At the WC level, a (100)-oriented tetragonal MgTaNbO₆ surface [P4̄2₁m] (slab thickness = 9.5 Å) shows an E_vac − E_CBM of 5.02 eV.

At the PBE level, a (112̄0)-oriented CuPt-ordered GaAlAs₂ surface (slab thickness = 8.1 Å) shows an E_vac − E_CBM of 4.05 eV.

At the r2SCAN level, a sheet of CdCl2 [R-3m] (2 layers) shows an E_vac − E_CBM of 4.01 eV.

According to r2SCAN, a (100)-oriented tetragonal KH₂N surface [P4₂/ncm] (slab thickness = 9.9 Å) has an E_vac − E_CBM of 1.29 eV.

According to RPBE, the (100) surface of LaCuOSe [P4/nmm] (6.0 Å film) has an E_vac − E_CBM of 1.87 eV.

At the r²SCAN+D3(BJ) level, a sheet of monoclinic WMoS₄ [Cm] (1 ML) shows an E_vac − E_CBM of 4.17 eV.

At the HSE06@PBE level, a (112̄0)-oriented hexagonal cadmium sulfide surface (slab thickness = 8.4 Å) shows an E_vac − E_CBM of 4.11 eV. Measurements on CdS (P63mc) find an electron affinity of 4.5 eV (n-type).

At the PBEsol level, a (100) film of ZrO2 (about 8 Å thick, with Se for the outermost O) shows an E_vac − E_CBM of 4.60 eV.

At the PBE level, a (110)-oriented rock-salt lead selenide surface [Fm3̄m] (slab thickness = 8.8 Å) shows an E_vac − E_CBM of 3.56 eV. Experiment gives PbSe (Fm-3m) an electron affinity of 4.2 eV.

According to PBEsol, the (010) surface of BaNCSCl [P21/m] (9.2 Å film) has an E_vac − E_CBM of 1.75 eV.

At the r²SCAN+rVV10 level, a sheet of orthorhombic WMoSe₂Te₂ [Pmn2₁] (1 ML) (remark: doubtful) shows an E_vac − E_CBM of 4.58 eV.

At the vdW-DF-cx level, a (101̄0)-oriented wurtzite gallium nitride surface [P6₃mc] (slab thickness = 8.3 Å) shows an E_vac − E_CBM of 3.97 eV. Experiment gives it an electron affinity of 4.06 eV ((10-10) face, scanning tunnelling spectroscopy in vacuum).

At the PBEsol level, the (0001) surface of In2S3 [R-3c] (8.9 Å film) shows an E_vac − E_CBM of 5.14 eV.

According to r2SCAN, the (001) surface of Cs2Se [Pnma] (16.0 Å film) has an E_vac − E_CBM of 0.81 eV.

At the r2SCAN level, a (110)-oriented zinc-blende indium nitride surface (slab thickness = 8.9 Å) shows an E_vac − E_CBM of 4.72 eV. In the lab, InN (P63mc) shows an electron affinity of 5.8 eV.

According to r²SCAN+D3(BJ), a sheet of In2TeSe [R3m] (2 layers) has an E_vac − E_CBM of 4.53 eV.

At the PBE level, a (100)-oriented tetragonal In₄AlP₅ surface [I4̄] (slab thickness = 13.9 Å) shows an E_vac − E_CBM of 3.36 eV.

At the PBE level, a (101̄0)-oriented wurtzite magnesium telluride surface (slab thickness = 11.9 Å) shows an E_vac − E_CBM of 3.18 eV.

At the HSE06 level, a (110)-oriented zinc-blende aluminum arsenide surface (slab thickness = 10.0 Å) shows an E_vac − E_CBM of 4.42 eV. In the lab, AlAs (zincblende, F-43m) shows an electron affinity of 3.5 eV (298 K).

At the HSE06@PBE level, a sheet of monoclinic W₃S₅Se [Cm] (2-layer) (remark: doubtful) shows an E_vac − E_CBM of 3.33 eV.

At the PBEsol level, the (0001) surface of ScInO3 [R-3] (4.8 Å film) shows an E_vac − E_CBM of 3.23 eV.

At the PBE level, a (010)-oriented monoclinic Ba₂LaNbO₆ surface [C2/m] (slab thickness = 6.1 Å) shows an E_vac − E_CBM of 2.35 eV.

According to PBE+D3, a sheet of rhombohedral Ga₂TeSe [R3m] (2-layer) (remark: doubtful) has an E_vac − E_CBM of 4.56 eV.

At the PBEsol level, a (010)-oriented monoclinic Cd₃Zn₂S₅ surface [Cm] (slab thickness = 7.9 Å) shows an E_vac − E_CBM of 4.13 eV.